Calculated properties

[DFT (PBEsol)] CaScAu2Ga2 [P-3m1], at 8 GPa (remark: without LO-TO splitting): top optical phonon = 264 cm-1
[DFT (r2SCAN)] PdCu3 [Pmm2]: volume = 12 Å³/atom; vs measured: PdCu3 (P4/mmm): volume = 12.50 Å³/atom (diffraction)
[DFT (PBEsol)] B-V2O5 [C2/c], +4.5% shear strain between [001] and [010]: lowest optical phonon at the zone centre (negative if imaginary) = 117.7 cm⁻¹, mean electronic relative permittivity = 9.055, long-wavelength refractive index (mean over directions) = 3.009; vs measured: unstrained V2O5 (Pmmn): electronic permittivity = 4, refractive index = 2.42
[DFT (r2SCAN)] W2CoRh [Pmm2]: density of states within about 0.2 eV of the Fermi level = 0.774 states/eV per atom, mean Fermi velocity = 4.542 10⁵ m/s, Drude plasma energy (mean over directions) = 6.067 eV, resistivity times mean free path, ρλ (mean over directions) = 7.120 10⁻¹⁶ Ω m²
[DFT (PBEsol)] KNa2SbSe3S [Cm] (remark: without LO-TO splitting): top optical phonon = 358 cm-1
[DFT (PBEsol)] Mg2AgInSe4 [I-42m], -1.5% biaxial strain in the (100) plane: calculated band gap = 1.1 eV
[DFT (r2SCAN)] Fe2Pd2Al [R-3m]: energy of formation = -0.3 eV/atom
[DFT (PBEsol)] TiGaB [P-6m2]: density of states within about 0.2 eV of the Fermi level = 0.158 states/eV per atom, mean Fermi velocity = 3.109 10⁵ m/s, shear modulus (Hill average) = 108.2 GPa, Young's modulus (Hill average) = 267.3 GPa, elastic constant C11 = 331.6 GPa, elastic constant C12 = 163.5 GPa
[LDA (VWN)] GdFe2 [F-43m]: net moment = 1.0 μB/atom; vs measured: GdFe2 (C15, Fd-3m): saturation moment per atom = 1.12 μB
[AM05] CdLuAsS [R3m]: hole mass (harmonic mean over directions) = 1.194 m_e
[DFT (LDA)] AgCd2AlTe4 [I-42m]: calculated smallest direct gap = 0.657 eV
[optB88-vdW] TaAg2Cu3 [P4mm]: volume = 15 Å³/atom
[MS2] Pb2Ge2S3Se [R-3m], on the lattice of Pb2Sn2S3Se: calculated band gap = 0.5 eV
[hybrid DFT (HSE06)] Rb3NbSe4 [I-43m]: mean electron mass = 0.90 m_e
[SevenNet-0 (machine-learned potential)] HgCd3SSe3 [Cm]: volume = 29 Å³/atom
[hybrid DFT (HSE06)] RbKTl2Cl4 [P2/m]: mean distance from Cl to its 6 nearest neighbours = 3.258 Å
[DFT (PBEsol)] Ta3Au2 [I4/mmm] (remark: without LO-TO splitting): top optical phonon = 183 cm-1
[hybrid DFT (HSE06)] BaMg2AgAu [I4mm]: energy of formation = -0.4 eV/atom
[DFT (PBEsol)] RbNaAg2Se2 [P-3m1]: elastic constant C44 = 14.16 GPa, Poisson's ratio (Hill average) = 0.295, longitudinal speed of sound in a polycrystal = 3.197 km/s, transverse speed of sound in a polycrystal = 1.723 km/s, elastic Debye temperature = 196.0 K
[MS-PBEl] Cd6ZnS2Se5 [R3m] (remark: doubtful: it includes the strain energy of another functional's geometry): energy of formation = -0.6 eV/atom
[DFT (PBEsol)] LiSrP [P-6m2]: calculated smallest direct gap = 1.014 eV
[DFT (r2SCAN)] Ti2InN [C2/m]: volume = 14 Å³/atom
[GFN1-xTB (tight binding)] In4As3Bi [Amm2]: volume = 31 Å³/atom
[DFT (r2SCAN)] WRh4 [I4/mmm]: lattice constant a = 2.718 Å, lattice constant c = 19.16 Å, density = 13.96 g/cm³, mean distance to the nearest neighbour = 2.677 Å